Ruddlesden-Popper Sr2TiO4 in I4/mmm / hybrid DFT (HSE06) / maximum Gamma-point phonon wavenumber with the LO-TO correction 729 cm-1
L12 LiAl₃ / DFT (r2SCAN) / energy of cohesion 3.17 eV/atom
Li in Im-3m / DFT (r2SCAN) / volume per atom 21.0 Å³ per atom [measured: volume = 21.61 Å³/atom (293 K, diffraction)]
Ti₂GeC MAX phase in No. 194 / hybrid DFT (HSE06) / bulk modulus B0 173 GPa [measured: bulk modulus = 211 GPa (MAX phase)]
ICl in P21/c / DFT-PBE (remark: it relaxed far from the starting structure) / volume per atom 49.8 Å³ per atom [measured: volume = 35.72 Å³/atom (diffraction)]
zircon-type dysprosium vanadate / DFT (LDA) / length of lattice vector a 7.033 Å / lattice constant c 6.173 Å [measured: a = 7.148, c = 6.308 Å (powder)]
fluorite-type cobalt disilicide in No. 225 / MACE-MPA-0 (a learned potential that was trained on PBE), at its own relaxed structure and not DFT's / volume per atom 13.0 Å³ per atom [measured: volume = 12.87 Å³/atom (diffraction)]
C54 titanium disilicide / hybrid DFT (HSE06) / formation energy per atom -0.56 eV/atom [measured: formation enthalpy = -171 kJ/mol, or -0.591 eV/atom (solute-solvent drop calorimetry)]
Ba₃V₄O₁₃ in No. 15 / hybrid DFT (HSE06) / length of lattice vector a 15.832 Å / unit-cell edge length b 8.953 Å / lattice constant c 10.303 Å / lattice angle β 110.15 ° [measured: a = 16.107, b = 8.949, c = 10.171 Å (powder XRD, on the paper's own axes)]
Lu2O3 in Ia-3 / PBE+D3 / length of lattice vector a 10.382 Å [measured: a = 10.39 Å (D5_3 (bixbyite type), diffraction)]
perovskite KCoF3 in Pm-3m / r2SCANh / theoretical minimum direct band gap 3.82 eV
rubidium calcium fluoride in No. 221 / HSEsol / volume per atom 17.3 Å³ per atom [measured: volume = 17.56 Å³/atom (diffraction)]
zircon-type yttrium orthovanadate, structure relaxed at the r²SCAN level / hybrid DFT (HSE06) / theoretical minimum direct band gap 4.49 eV [measured: optical gap = 3.78 eV (at an unstated temperature, by optical absorption, on a single crystal)]
orthorhombic potassium thioantimonate / r2SCAN+rVV10 / formation energy per atom -1.08 eV/atom
rutile cobalt(II) fluoride / optB86b-vdW / spin moment at the Co site 2.50 Bohr magnetons [measured: ordered moment = 2.57 μB (for Co, at a low temperature)]
defect chalcopyrite HgIn₂Te₄, geometry optimized at the r²SCAN+rVV10 level / hybrid DFT (HSE06) / theoretical minimum direct band gap 1.30 eV [measured: band gap = 0.86 eV]
RbOs2O6 in Fd-3m / DFT-PBE / spin moment at the Os site 0.00 Bohr magnetons
CsSbSe₂ in No. 14, geometry optimized at the r²SCAN+rVV10 level / evGW0 / theoretical band gap 2.50 eV
barium chromate in No. 62 / rev-vdW-DF2 / formation energy per atom -2.59 eV/atom [measured: formation enthalpy = -1446 kJ/mol (298 K)]
NaBaP₃O₉ in No. 19 / DFT (r2SCAN) / length of lattice vector a 5.763 Å / unit-cell edge length b 11.086 Å / lattice constant c 12.312 Å [measured: a = 5.785, b = 11.055, c = 12.278 Å (diffraction, on the paper's own axes)]
orthorhombic gadolinium orthoferrite / r2SCAN, under hydrostatic pressure / bulk modulus B0 173 GPa [measured: bulk modulus = 182 GPa (GdFeO3-type perovskite, isothermal, from high-pressure compression)]
Lu in P63/mmc / PBE+D3 / longitudinal elastic wave velocity 3.05 km/s / transverse sound velocity 1.84 km/s / θ_Debye 200 K [measured: longitudinal speed of sound = 2.765 km/s (293 K), transverse speed of sound = 1.574 km/s (293 K), Debye temperature = 185 K (0 K, from elastic constants)]
K₄Nb₂S₁₁ in No. 29 / r2SCAN0 / length of lattice vector a 13.248 Å / unit-cell edge length b 7.479 Å / lattice constant c 18.065 Å [measured: a = 13.107, b = 7.471, c = 17.966 Å (293 K, diffraction, on the paper's own axes)]
rhombohedral bismuth selenide in No. 166 / DFT (LDA) / bulk modulus B0 44 GPa [measured: bulk modulus = 53 GPa (rhombohedral tetradymite, 300 K, high-pressure powder XRD)]